DFT results

formula  symmetry  system  theory  remark  result  measured
Co₈Al₇  P4/m  (123) slab  RPBE  -  RPBE-calculated hydrogen adsorption energy ΔE_H* -0.65 eV; RPBE-calculated nitrogen adsorption energy ΔE_N* -0.58 eV; ΔE_H* − ΔE_N* (RPBE) -0.08 eV  -
NaLi₂Sc₄W₃Mo₂Co₂  P4/mmm  -  r²SCAN  -  cell volume per atom 19 Å^3/atom  -
K₂Y₃Cu₄Sn₄  R3̄m  -  r²SCAN+rVV10  -  ΔEf -0.5 eV/atom  -
Cs₂S₂ (dicesium disulfide)  Immm  -  r²SCAN  -  K0 13 GPa  -
RaLaYSnOS  P4/nmm  (001) slab  r²SCAN+rVV10  -  work function φ 1.8 eV  -
ErAgSe₂  P2₁2₁2₁  -  HSE06  4f levels left out  calculated direct band gap 2.03 eV; calculated SOC-corrected band gap 2.01 eV  -
Sr₃Cu₃Mn₂O₄S₃  P2  -  r²SCAN+U  -  magnetic moment 0.0 μB/atom  -
Sr5CaSi2O10  P4/mcc  -  HSE06  -  density 4.59 g/cm³  -
Tl₁₀Sr₁₂O₁₇  P3̄m1  -  HSE06  -  ΔEf -1.9 eV/atom  -
Pd₂Hg₂Al  Cmmm  (010) slab  r²SCAN  -  E_surf 0.6 J/m^2  -
AuCu3-type YIn3  Pm-3m  -  r²SCAN  -  cell volume per atom 25 Å^3/atom  volume = 24.33 Å³/atom (diffraction)
CdZnP₄  C222₁  -  r²SCAN+rVV10  -  density 3.94 g/cm³; E_compound − E_competing phases 11 meV/atom; cohesion energy 3.10 eV/atom  -
YRhO₃  Pnma  -  r²SCAN  -  density 6.99 g/cm³; E_compound − E_competing phases -45 meV/atom; cohesion energy 6.06 eV/atom  -
Bi₂S₃ (bismuth(III) sulfide)  Fddd  -  HSE06 with spin-orbit coupling  -  HSE06 direct–fundamental gap difference including SOC 0.11 eV; spin–orbit lowering of the HSE06 gap Eg 0.51 eV  -
Cs3Li2CuTe3  Cmme  -  r²SCAN+rVV10  -  cell volume per atom 33 Å^3/atom  -
Nb₄InBi  P4mm  -  r²SCAN+rVV10  -  density 9.11 g/cm³; E_compound − E_competing phases 143 meV/atom; cohesion energy 5.33 eV/atom; Fermi-level density of states 0.72 per eV per atom  -
Ti₄Mn₂CoSn  R3̄m  -  r²SCAN  -  ΔEf -0.2 eV/atom  -
Li2CdSnS4  P21  -  r²SCAN+rVV10  -  density 3.33 g/cm³; cohesion energy 3.51 eV/atom  -
Zr₃₆IrAl₁₇C₁₈  P6̄m2  -  r²SCAN  the magnetic order is undecided  magnetic moment 0.0 μB/atom  -
Zn3Al2As4  P-42m  -  r²SCAN+rVV10  -  density 4.84 g/cm³; E_compound − E_competing phases 99 meV/atom; cohesion energy 3.04 eV/atom; Fermi-level density of states 0.06 per eV per atom  -
Ti₂₁W₂O₄₈  Pmm2  -  r²SCAN+U  -  shear modulus 104 GPa; modulus of elasticity in tension 267 GPa  -
VO2  Pbca  -  r²SCAN  -  cell volume per atom 10 Å^3/atom  VO2 (P21/c): volume = 9.84 Å³/atom (diffraction)
CsPd₂Te₃  R3̄m  (0001) slab  r²SCAN+rVV10  -  IP 3.4 eV  -
M'-gadolinium tantalate  -  -  HSE06  -  calculated direct band gap 6.10 eV  -
Na2Ti4O9  C2/m  -  r²SCAN  -  density 3.48 g/cm³; E_compound − E_competing phases 11 meV/atom; cohesion energy 6.17 eV/atom  -
Y₁₁ThTa₃TcO₂₈  P2  -  r²SCAN  -  ΔEf -3.6 eV/atom  -
ThHfPd₆  P6₃/mmc  -  r²SCAN  -  density 12.70 g/cm³; E_compound − E_competing phases 34 meV/atom; cohesion energy 5.49 eV/atom; Fermi-level density of states 0.16 per eV per atom  -
Pt₃Sb₂  Ibam  no spin  r²SCAN  -  ΔEf -0.4 eV/atom  -
Sr₄Ti₃GeO₁₂  P4/m  -  r²SCAN  -  effective static dielectric constant seen by a point charge 202.5  -
BaSr₃Ga₂Nb₂O₁₂  P4/nmm  (001) slab  r²SCAN  -  E_surf 1.1 J/m^2  -
Cu₂O (copper(I) oxide)  C2/m  -  r²SCAN+U+rVV10  -  K0 83 GPa  Cu2O (cuprite, Pn-3m): bulk modulus = 110 GPa (300 K, adiabatic)
Ti₁₁Mo₅N₁₅  P4mm  -  r²SCAN  -  K0 306 GPa  -